Calculated properties

Q: What does optB88-vdW give for Ca4RbKCs2Sb4 in I4mm (remark: doubtful)?
A: The hole mass (harmonic mean over directions) is 3.487 m_e.

Task: estimate the GGA-PBEsol result for Nb2Ta2V in P-1.
Answer: volume 16.7 Å³ per atom

Q: What does HSE give for HgCa2P2 in I4/mmm (using the Sr2HgP2 cell parameters)?
A: The calculated smallest direct gap is 1.814 eV.

Q: What does r2SCAN+D3(BJ) give for LaRb2CsI6 in R3?
A: The mean electronic relative permittivity is 2.801, the long-wavelength refractive index (mean over directions) is 1.673 and the birefringence (extraordinary less ordinary index) is 0.000.

Q: What does optPBE-vdW give for SnVTa in Imma?
A: The volume is 17.8 Å³ per atom.

Q: What does HSE give for AuAgBa2Sb2 in Pc (+1% strain along [100], no Poisson relaxation)?
A: The calculated band gap is 0.33 eV.

Task: estimate the HSE result for Ga2CuAgTi2 in P-6m2 (under an applied pressure of 12 GPa).
Answer: lowest optical phonon at the zone centre (negative if imaginary) 82.51 cm⁻¹

Q: What does GGA-PBEsol give for Al2CuPt3 in P3m1?
A: The density of states within about 0.2 eV of the Fermi level is 0.482 states/eV per atom, the shear modulus (Hill average) is 52.40 GPa, the Young's modulus (Hill average) is 143.4 GPa, the elastic constant C11 is 254.8 GPa, the elastic constant C12 is 140.6 GPa and the elastic constant C13 is 129.6 GPa.

Task: estimate the r²SCAN result for InYLiCa in F-43m.
Answer: formation energy -0.38 eV per atom

Task: estimate the optB88-vdW result for TaNb6Pd in Pm-3.
Answer: volume 18.1 Å³ per atom

Task: estimate the GGA-PBEsol result for HgMn2Mg3Te6 in P3m1 (remark: not the ground state).
Answer: bulk modulus 40 GPa

Q: What does r²SCAN give for Mg3CaSe4 in Cm (remark: without LO-TO splitting)?
A: The highest zone-center phonon frequency is 303 cm⁻¹.

Task: estimate the HSE12s result for Mg7S2Se3Te2 in R3m.
Answer: volume 27.1 Å³ per atom

Task: estimate the PBEsol+D3(BJ) result for Ba2O in P4/nmm.
Answer: volume 36.6 Å³ per atom

Q: What does evGW@r2SCAN give for GaPOS3 in P1?
A: The calculated smallest direct gap is 5.498 eV.

Task: estimate the DFT-LDA result for Co2Al2PbSi in Imma (on the lattice of Co2Al2SiGe).
Answer: density of states within about 0.4 eV of the Fermi level 0.508 states/eV per atom

Task: estimate the GGA-PBEsol result for Cd2OS in P3m1 (at 2 GPa).
Answer: lowest optical phonon at the zone centre (negative if imaginary) 35.56 cm⁻¹

Task: estimate the rVV10 result for As in R-3m.
Answer: highest zone-centre vibration of the computed cell 316.5 cm⁻¹

Q: What does PET-MAD-S 1.6 (machine-learned potential) give for ZnCd2MgSe4 in Pm (under an applied pressure of 1 GPa)?
A: The volume is 26.1 Å³ per atom.

Task: estimate the HSE result for Au3RhHf2 in P4mm.
Answer: calculated band gap 0.00 eV

Q: What does GGA-PBEsol give for Na2O in Pnma?
A: The calculated smallest direct gap is 1.882 eV.

Task: estimate the r²SCAN result for Ga3Sc4N7 in R3m (using the Sc4In3N7 cell parameters).
Answer: calculated smallest direct gap 1.642 eV

Task: estimate the GGA-PBEsol result for chalcopyrite AgGaS2 in I-42d (+0.75% uniaxial strain along [001]).
Answer: lowest optical phonon at the zone centre (negative if imaginary) 35.73 cm⁻¹

Task: estimate the GGA-PBEsol result for ZnCd3S3Se in R3m.
Answer: mean electron effective mass 0.11 electron masses

Q: What does GFN1-xTB (tight binding) give for Ge7C in Amm2?
A: The density of states within about 0.2 eV of the Fermi level is 0.147 states/eV per atom.

Q: What does optB88-vdW give for ordered Sn0.25Si0.75O2 in C2/m?
A: The volume is 9.0 Å³ per atom.

Task: estimate the MACE-MPA-0 (machine-learned potential) result for NbSi4C5 in P3m1 (remark: doubtful: the cell is unstable against strain in DFT).
Answer: bulk modulus 195 GPa

Q: What does r²SCAN give for 8H-ZnS in P63mc (+0.8% biaxial strain in the (11-20) plane) (remark: without LO-TO splitting)?
A: The highest zone-center phonon frequency is 338 cm⁻¹.
Experimentally, unstrained ZnS (F-43m) has a highest zone-centre phonon of 276.9 cm⁻¹ (inelastic neutron scattering at room temperature).

Task: estimate the N12 result for AlLaSe2 in P2_1/m.
Answer: calculated smallest direct gap 1.095 eV

Q: What does r2SCAN+D3(BJ) give for SnScAgO4 in I-4?
A: The static dielectric constant is 7.7.

Q: What does HSE give for MgIn2SnO6 in R3 (+0.5% uniaxial strain along [1-100])?
A: The calculated smallest direct gap is 3.497 eV.

Task: estimate the GGA-PBEsol result for M-YTaO4 in C2/c.
Answer: lowest optical phonon at the zone centre (negative if imaginary) 115.5 cm⁻¹, mean electronic relative permittivity 4.700 and long-wavelength refractive index (mean over directions) 2.168